In$_4$PSb$_3$ in Cm; GGA-PBEsol; volume 32 Å³ per atom
BaMoS4 in I41/a, -3% uniaxial strain along [001]; AM05; volume 28 Å³ per atom
α-HgI2 in P42/nmc; r2SCAN+D3(BJ); volume 41 Å³ per atom [measured: volume 39.46 Å³/atom (diffraction)]
LuB$_6$ in Pm$\bar{3}$m; r²SCAN; volume 10 Å³ per atom
Cs2PdI6 in Fm-3m, -2% uniaxial strain along [110]; GGA-PBEsol; volume 38 Å³ per atom
FeBr$_2$ in P4$_2$/mnm; AM05 (remark: not the ground state); volume 24 Å³ per atom [measured: FeBr2 (P-3m1): volume 25.63 Å³/atom (293 K, diffraction)]
La$_2$AgAl in P4/mmm, at 6 GPa; GGA-PBEsol; volume 24 Å³ per atom
V3Se4 in C2/m, +2% biaxial strain in the (001) plane; GGA-PBEsol; volume 18 Å³ per atom [measured: unstrained V3Se4 (C2/m): volume 18.24 Å³/atom (diffraction)]
BeV2Zn3 in P63/mmc; GGA-PBE; volume 13 Å³ per atom
B1 PbTe, +2.4% uniaxial strain along [001]; r²SCAN; volume 35 Å³ per atom [measured: unstrained PbTe (Fm-3m): volume 33.60 Å³/atom (diffraction)]
MoTeO$_6$ in Pmn2$_1$, +2% biaxial strain in the (010) plane; rev-vdW-DF2; volume 12 Å³ per atom
TiNb in P3m1; GGA-PBEsol; volume 17 Å³ per atom
BaCaHf$_2$O$_6$ in P4/mmm; GGA-PBE; volume 14 Å³ per atom
trirutile Ta$_2$VO$_6$, no spin; GGA-PBEsol; volume 11 Å³ per atom [measured: Ta2VO6 (P42/mnm): volume 11.05 Å³/atom (diffraction)]
IrWO5 in Amm2, -1% uniaxial strain along [010]; PET-MAD-S 1.6 (machine-learned potential); volume 13 Å³ per atom
In$_4$P$_2$AsSb in P$\bar{4}$m2, -0.75% biaxial strain in the (001) plane; GFN1-xTB (tight binding); volume 29 Å³ per atom
FePtNi in P3m1, -0.5% biaxial strain in the (0001) plane; MACE-MPA-0 (machine-learned potential); volume 13 Å³ per atom
GeSiO$_4$ in I4$_1$md; MACE-MPA-0+D3(BJ) (machine-learned potential); volume 9 Å³ per atom
ZnSnO$_3$ in C2/m, +4.5% uniaxial strain along [001]; PET-OMat-S (machine-learned potential); volume 13 Å³ per atom
BiMnO$_3$ in R3; GGA-PBEsol (remark: not the ground state); volume 12 Å³ per atom
Ta3Al5 in Pmmm; GGA-PBE; volume 16 Å³ per atom
CoPd in P-6m2; MACE-MPA-0 (machine-learned potential); volume 13 Å³ per atom
Si6Ge5Sn in P3m1, -1% uniaxial strain along [0001]; GGA-PBEsol; volume 22 Å³ per atom
TiGeO$_4$ in Cmmm, +1% biaxial strain in the (100) plane; GGA-PBE; volume 10 Å³ per atom
BaSrHf2O6 in P4/mmm, ε_[001] = +2.4%, uniaxial; GGA-PBEsol; volume 14 Å³ per atom
MnP$_2$FeO$_6$ in R3; GGA-PBE; volume 16 Å³ per atom
CdZn$_5$O$_6$ in Cm; LDA; volume 12 Å³ per atom
MgHgSe$_2$ in P3m1; PET-MAD-S 1.6 (machine-learned potential); volume 28 Å³ per atom
GaAlAs2 in P3m1; GFN1-xTB (tight binding); volume 23 Å³ per atom
HfTi2V3N6 in C2/m; GGA-PBEsol; volume 9 Å³ per atom
MnFe$_2$Pd$_4$Ni$_5$ in P4mm, -1.2% biaxial strain in the (110) plane; GGA-PBEsol; volume 12 Å³ per atom
Ta3Nb3V2N8 in P3m1, -2% uniaxial strain along [11-20]; MACE-MPA-0 (machine-learned potential); volume 10 Å³ per atom